| Compound | Space group | System | Functional | Remark | Result | experiment |
|---|---|---|---|---|---|---|
| Ga7P5As2 | R3m | - | SevenNet-0 (machine-learned potential) | - | incompressibility 69 GPa | - |
| ordered Si0.5Sn0.5 | R3m | ε_biax = -3% in the (0001) plane, all other strains zero | DFT-PBEsol | - | average nearest-neighbor distance ⟨dNN⟩ 2.538 Å; minimum first-shell distance around Sn 2.537 Å; d_max from Sn to its first coordination shell 2.574 Å | - |
| PtSn3Te8 | C2/m | - | PBE+D3(BJ) | - | DOS within ~0.4 eV of EF 0.483 states/eV per atom | - |
| ordered Sn0.5Ge0.125Si0.375 | R3m | - | PET-OMat-S (machine-learned potential) | - | incompressibility 46 GPa | - |
| ZrLi8O6 | R-3 | - | PET-OMat-S (machine-learned potential) | - | volume per atom 9 Å3/atom | - |
| NbRu2N2 | R3m | in the unit cell of Hf2NbN2 | DFT-PBE | - | DOS within ~0.2 eV of EF 0.795 states/eV per atom | - |
| Zr2SrPbO6 | Cmmm | - | DFT-PBEsol | - | calculated electronic band gap 3.0 eV | - |
| Sn3HfO8 | C222 | ε_biax = -2.25% in the (001) plane, all other strains zero | DFT-r2SCAN | doubtful | hole effective mass mh* harmonically averaged over directions 2.379 m_e | - |
| ZrSnO3 | Pm-3m | at p = 5 GPa | PET-MAD-S 1.6 (machine-learned potential) | without LO-TO splitting | highest Γ-point phonon frequency 600 cm⁻¹ | - |
| In2GeS | R3m | - | SevenNet-0 (machine-learned potential) | without LO-TO splitting | highest Γ-point phonon frequency 212 cm⁻¹ | - |
| Cr2Te3 | P-31c | ε_biax = +2% in the (0001) plane | CHGNet 0.3.0 (machine-learned potential) | - | energy relative to the unstrained structure 1.817 meV atom⁻¹; direction-averaged in-plane stress σip (positive for tension) 0.573 GPa | - |
| ZrO2 | Pbcn | - | DFT-HSE06 | - | calculated Eg (direct) 6.060 eV | ZrO2 (monoclinic, P21/c): smallest direct gap = 5.3 eV (electron energy loss spectroscopy) |
| Pt4MnMg | I4/mcm | - | DFT-PBE | - | lattice constant a 5.926 Å; lattice parameter c 11.06 Å | - |
| W5GeSi2 | Ima2 | -1.2% biaxial strain in the (100) plane | PET-MAD-S 1.6 (machine-learned potential) | - | energy relative to the unstrained structure 7.428 meV atom⁻¹; direction-averaged in-plane stress σip (positive for tension) -6.841 GPa | - |
| Sr2N | R-3m | - | DFT-r2SCAN | - | min. optical phonon freq. at Γ (imag. as negative) 101.6 cm⁻¹ | - |
| Be4CdS5 | R3m | - | PET-OMAD-S (machine-learned potential) | - | incompressibility 82 GPa | - |
| ordered ScGa0.5Al0.5O3 | Cm | - | DFT-PBE | - | calculated electronic band gap 3.7 eV | - |
| AlFeLa2O6 | P4/mmm | - | CHGNet 0.3.0 (machine-learned potential) | without LO-TO splitting | highest Γ-point phonon frequency 640 cm⁻¹ | - |
| Sn4Ni4Co3 | P3m1 | - | MACE-MPA-0 (machine-learned potential) | - | formation energy from the elements -0.1 eV per atom | - |
| ordered Zr0.25Ti0.75O2 | P-4m2 | ε_biax = -2.4% in the (110) plane | GFN1-xTB (tight binding) | - | electron effective mass 1.17 m_e | - |
| RuPd2Co3Si3 | Amm2 | - | WC | doubtful: it includes the strain energy of another functional's geometry | formation energy from the elements -0.5 eV per atom | - |
| Cu9CoPt2 | P4/mmm | - | MACE-MPA-0 (machine-learned potential) | - | min. optical phonon freq. at Γ (imag. as negative) 69.88 cm⁻¹ | - |
| Al2GaB3N6 | P3m1 | shear strain of +3% between the [11-20] and [1-100] directions | DFT-r2SCAN | - | min. optical phonon freq. at Γ (imag. as negative) 109.2 cm⁻¹; average ε∞ 4.765; directionally averaged long-wavelength refractive index 2.183 | - |
| Ti3SrBa2O9 | Cm | ε_biax = +1% in the (001) plane, all other strains zero | rigid-ion Morse (force field) | doubtful | energy relative to the unstrained structure 3.164 meV atom⁻¹; direction-averaged in-plane stress σip (positive for tension) 3.935 GPa | - |